B2 FeRh (Pm-3m): calculated and measured properties

Lattice constant a: calculated: DFT-PBEsol 2.964 Å; DFT-r2SCAN 2.992 Å; DFT-PBE 3.006 Å | expt.: 2.997 Å (CsCl, ferromagnetic phase, above about 350 K)
Net moment: calculated: rSCAN 2.192 μB/atom; AM05 2.105 μB/atom; RPBE 2.12 μB/atom; vdW-DF-cx 2.104 μB/atom; TM 2.126 μB/atom; DFT-r2SCAN 2.201 μB/atom; MS2 2.152 μB/atom; optB88-vdW 2.09 μB/atom; PBEsol+SOC 2.104 μB/atom; DFT-PBEsol 2.099 μB/atom; r2SCAN+rVV10 2.205 μB/atom; DFT-HSE06 2.294 μB/atom; DFT (LDA) 2.06 μB/atom; DFT-PBE 2.108 μB/atom | expt.: 1.85 μB (saturation moment per atom, CsCl-type, polycrystal, 52.0 at.% Rh; high-temperature ferromagnetic phase, extrapolated to 0 K, magnetization)
Young's modulus: calculated: vdW-DF-cx 208.5 GPa; DFT (LDA) 199.3 GPa; DFT-PBEsol 230.1 GPa; DFT-PBE 205.1 GPa; MACE-MPA-0 (machine-learned potential) 162.6 GPa; DFT-r2SCAN 229 GPa; optB88-vdW 195.3 GPa; WC 229.9 GPa; PET-OMat-S (machine-learned potential) 136.9 GPa | expt.: 170 GPa (measured Young's modulus)